| Compound | Space group | experiment | Theory | Remark | Theoretical electronic band gap [eV] |
|---|---|---|---|---|---|
| LaNa3OBr4 | P4/nmm, No. 129 | - | DD-r2SCANH with spin-orbit coupling | - | 6.48 |
| LuSF | P63/mmc | - | HSE | - | 3.59 |
| InLaSiS4 | P2_1, No. 4 | - | r²SCAN | - | 2.42 |
| NiLaGe2Si | I4mm, No. 107 | - | r²SCAN | - | 0.00 |
| Zr3O4F4 | P-6 | - | HSE | - | 5.30 |
| ordered Na0.5Li2.5Sb | P-4m2, No. 115 | - | HSE | - | 1.12 |
| Ta2Si2N5 | P-6m2 | - | r2SCAN+rVV10 | - | 0.00 |
| potassium dimolybdate | P-1, No. 2 | - | HSE | - | 4.87 |
| HfCaBr6 | R-3, No. 148 | - | G0W0 with spin-orbit coupling | - | 5.19 |
| NbCuK2S4 | C2, No. 5 | - | HSE | - | 2.74 |
| thallous hydroxide | P2_1, No. 4 | - | DD-r2SCANH with spin-orbit coupling | - | 2.47 |
| Bi4O7 | Pnma, No. 62 | Bi4O7 (P-1): band gap 1.89 eV (optical gap quoted from earlier work) | r2SCAN+rVV10 | - | 0.96 |
| VNb3Lu4O16 | C2, No. 5 | - | an optimally tuned hybrid with spin-orbit coupling | - | 4.87 |
| La3H8 | Immm, No. 71 | - | r2SCAN+rVV10 | - | 0.00 |
| Pt2AcRa | P2_1/m, No. 11 | - | r²SCAN | - | 0.00 |
| Sn2BeOF4 | P-1, No. 2 | - | HSE | - | 3.96 |
| ZrWTc2 | Fm-3m | - | r²SCAN | - | 0.00 |
| HgZnI4 | P21/m | - | HSE06+D3 | - | 2.49 |
| TlDy | Pm-3m, No. 221 | - | r²SCAN | 4f levels left out | 0.00 |
| MnLiSb | F-43m, No. 216 | - | HSE | - | 1.49 |
| Sn6TiBa7O21 | R-3, No. 148 | - | HSE | - | 3.40 |
| Na2WS4 | I-42m | - | HSE | - | 2.24 |
| S3O8 | P1 | - | HSE | - | 6.38 |
| CdBi2S4 | C2/m, No. 12 | - | HSE | - | 2.06 |